Simulation summary

CsSc(SeO3)2 (Pnma, No. 62)
functional: r²SCAN
gap slope with pressure: -9.2 meV/GPa
theoretical gap slope with log volume: 0.23 eV
theoretical least direct gap slope with log volume: 0.03 eV
hydrostatic bulk modulus: 25.2 GPa

Li2O2 (P-6m2)
functional: r²SCAN
gap slope with pressure: 5.2 meV/GPa
theoretical gap slope with log volume: -0.42 eV
theoretical least direct gap slope with log volume: -1.51 eV
hydrostatic bulk modulus: 80.5 GPa
observed: Li2O2 (P63/mmc): bulk modulus = 94.77 GPa (powder, synchrotron XRD in a diamond anvil cell to 57 GPa)